Calculated properties

Compound, Space group, System, Theory, Result, lab value
Hf₂Nb₅N₇, "C2/m, monoclinic", -, PET-OMAD-S (machine-learned potential), Voigt–Reuss–Hill shear modulus 141.4 GPa; Young's modulus E in the Hill approximation 360.8 GPa, -
Mn₂AuSi, "P4/mmm, tetragonal", -, PET-OMat-S (machine-learned potential), Voigt–Reuss–Hill shear modulus 35.99 GPa; Young's modulus E in the Hill approximation 98.11 GPa; elastic constant C11 212.8 GPa; elastic constant C12 80.54 GPa; elastic constant C13 101.9 GPa; elastic constant C33 120.0 GPa, -
Fe2CoPdNi4, Pmmm, -, EAM (force field), Voigt–Reuss–Hill shear modulus 56.24 GPa; Young's modulus E in the Hill approximation 150.4 GPa, -
AlP, "F4̄3m, cubic", in the AlAs lattice, r²SCAN, Voigt–Reuss–Hill shear modulus 48.57 GPa; Young's modulus E in the Hill approximation 113.0 GPa; elastic constant C11 104.3 GPa; elastic constant C12 31.56 GPa; elastic constant C44 58.95 GPa, -
ordered WSe₀.₅Te₁.₅, "P6̄m2, hexagonal", "P3m1 ordered phase, 0% dissimilar pairs", rVV10, "Voigt–Reuss–Hill shear modulus 30.18 GPa; Young's modulus E in the Hill approximation 73.49 GPa; maximum zone-centre phonon frequency ω_max of the modelled cell 269.4 1/cm; E − E(P3m1 order, 7% unlike pairs) 1.940 meV per atom; Poisson's ratio (Hill) 0.218", -
AuCuSn₂, "R3̄, rhombohedral", -, PET-MAD-S 1.6 (machine-learned potential), Voigt–Reuss–Hill shear modulus 24.02 GPa; Young's modulus E in the Hill approximation 65.66 GPa; elastic constant C11 107.3 GPa; elastic constant C12 77.40 GPa; elastic constant C13 55.69 GPa; elastic constant C33 149.6 GPa, -
InGaNAs, "I2₁2₁2₁, orthorhombic", -, r²SCAN, Voigt–Reuss–Hill shear modulus 46.08 GPa; Young's modulus E in the Hill approximation 119.2 GPa; Poisson's ratio (Hill) 0.294; Vickers hardness (empirical model) 6.958 GPa; longitudinal sound velocity vl (polycrystalline) 5.099 km s⁻¹; transverse elastic wave velocity in the polycrystal 2.756 km s⁻¹, -
K2AgI3, P-3m1, -, PET-MAD-S 1.6 (machine-learned potential), Voigt–Reuss–Hill shear modulus 4.96 GPa; Young's modulus E in the Hill approximation 13.58 GPa; elastic constant C11 20.76 GPa; elastic constant C12 16.71 GPa; elastic constant C13 13.26 GPa; elastic constant C33 27.06 GPa, -
CaAg₄Sb₂, "R3̄m, rhombohedral", -, MACE-MPA-0 (machine-learned potential), Voigt–Reuss–Hill shear modulus 11.26 GPa; Young's modulus E in the Hill approximation 31.39 GPa; elastic constant C11 90.20 GPa; elastic constant C12 50.10 GPa; elastic constant C13 26.60 GPa; elastic constant C33 69.65 GPa, -
CoSb3, Im-3, -, PET-OMAD-S (machine-learned potential), Voigt–Reuss–Hill shear modulus 59.12 GPa; Young's modulus E in the Hill approximation 144.8 GPa; elastic constant C11 194.4 GPa; elastic constant C12 34.46 GPa; elastic constant C44 48.21 GPa; Poisson's ratio (Hill) 0.225, "shear modulus = 57 GPa (skutterudite, 298 K, 95% dense), Young's modulus = 136 GPa (skutterudite, 298 K, 99% dense), Poisson's ratio = 0.22"
ordered GaP₀.₇₅Sb₀.₂₅, "Amm2, orthorhombic", -, SevenNet-l3i5 (machine-learned potential), Voigt–Reuss–Hill shear modulus 33.54 GPa; Young's modulus E in the Hill approximation 85.04 GPa; Poisson's ratio (Hill) 0.268; Vickers hardness (empirical model) 5.064 GPa; longitudinal sound velocity vl (polycrystalline) 4.848 km s⁻¹; transverse elastic wave velocity in the polycrystal 2.730 km s⁻¹, -
Sc₂Ga₂AlN₅, "I4̄m2, tetragonal", -, PET-OMAD-S (machine-learned potential), Voigt–Reuss–Hill shear modulus 65.54 GPa; Young's modulus E in the Hill approximation 173.6 GPa; elastic constant C11 293.6 GPa; elastic constant C12 69.05 GPa; elastic constant C13 132.1 GPa; elastic constant C33 231.5 GPa, -
Ag₂Ga₂TeSe₃, "Fmm2, orthorhombic", -, MACE-MPA-0 (machine-learned potential), Voigt–Reuss–Hill shear modulus 13.49 GPa; Young's modulus E in the Hill approximation 36.51 GPa; Poisson's ratio (Hill) 0.353; longitudinal sound velocity vl (polycrystalline) 3.288 km s⁻¹; transverse elastic wave velocity in the polycrystal 1.565 km s⁻¹; elastic Debye temperature θD 174.4 K, -
ordered Sn₀.₈Si₀.₂Se₂, "P3̄m1, trigonal", -, optB88-vdW, Voigt–Reuss–Hill shear modulus 17.98 GPa; Young's modulus E in the Hill approximation 45.51 GPa; elastic constant C11 98.17 GPa; elastic constant C12 28.86 GPa; elastic constant C13 16.51 GPa, -
ScAlGaN3, C2/c, -, PET-MAD-S 1.6 (machine-learned potential), Voigt–Reuss–Hill shear modulus 157.0 GPa; Young's modulus E in the Hill approximation 383.5 GPa, -
ordered AlP₀.₈As₀.₂, "I4̄m2, tetragonal", -, GFN1-xTB (tight binding), Voigt–Reuss–Hill shear modulus 36.15 GPa; Young's modulus E in the Hill approximation 92.36 GPa; elastic constant C11 125.2 GPa; elastic constant C12 28.80 GPa; elastic constant C13 53.37 GPa; elastic constant C33 100.7 GPa, -
L12 PtNi₃, -, -, EAM (force field), Voigt–Reuss–Hill shear modulus 70.12 GPa; Young's modulus E in the Hill approximation 189.4 GPa; elastic constant C11 263.0 GPa; elastic constant C12 185.1 GPa; elastic constant C44 103.9 GPa; Poisson's ratio (Hill) 0.350, -
hexagonal-diamond Ge, -, -, PET-MAD-S 1.6 (machine-learned potential), Voigt–Reuss–Hill shear modulus 38.00 GPa; Young's modulus E in the Hill approximation 94.03 GPa; elastic constant C11 114.7 GPa; elastic constant C12 38.61 GPa; elastic constant C13 22.78 GPa; elastic constant C33 139.3 GPa, "Ge (Fd-3m): shear modulus = 54.5 GPa (isotropic aggregate from single-crystal elastic constants), Young's modulus = 129 GPa"
BaBiO2Cl, Cmcm, -, LDA, Voigt–Reuss–Hill shear modulus 22.73 GPa; Young's modulus E in the Hill approximation 59.24 GPa, -
FePI, Pmn21, -, SevenNet-0 (machine-learned potential), Voigt–Reuss–Hill shear modulus 33.65 GPa; Young's modulus E in the Hill approximation 89.46 GPa; Poisson's ratio (Hill) 0.329; longitudinal sound velocity vl (polycrystalline) 4.511 km s⁻¹; transverse elastic wave velocity in the polycrystal 2.277 km s⁻¹; elastic Debye temperature θD 288.8 K, -
GaAl₂As₂Bi, "P3m1, trigonal", in the GaAl₂As₂Sb lattice, PET-OMAD-S (machine-learned potential), Voigt–Reuss–Hill shear modulus 25.86 GPa; Young's modulus E in the Hill approximation 68.05 GPa; elastic constant C11 95.91 GPa; elastic constant C12 43.79 GPa; elastic constant C13 39.42 GPa; elastic constant C33 119.5 GPa, -
NiAl5, R-3c, -, EAM (force field), Voigt–Reuss–Hill shear modulus 40.36 GPa; Young's modulus E in the Hill approximation 107.1 GPa; elastic constant C11 148.2 GPa; elastic constant C12 80.94 GPa; elastic constant C13 69.16 GPa; elastic constant C33 197.7 GPa, -
TaSiC₂, "P6₃mc, hexagonal", -, PET-MAD-S 1.6 (machine-learned potential), Voigt–Reuss–Hill shear modulus 107.8 GPa; Young's modulus E in the Hill approximation 275.3 GPa; elastic constant C11 364.1 GPa; elastic constant C12 88.59 GPa; elastic constant C13 133.5 GPa; elastic constant C33 434.0 GPa, -
rock-salt InN, "Fm3̄m, cubic", -, rSCAN, Voigt–Reuss–Hill shear modulus 109.2 GPa; Young's modulus E in the Hill approximation 274.1 GPa; elastic constant C11 291.9 GPa; elastic constant C12 134.0 GPa; elastic constant C44 135.6 GPa, -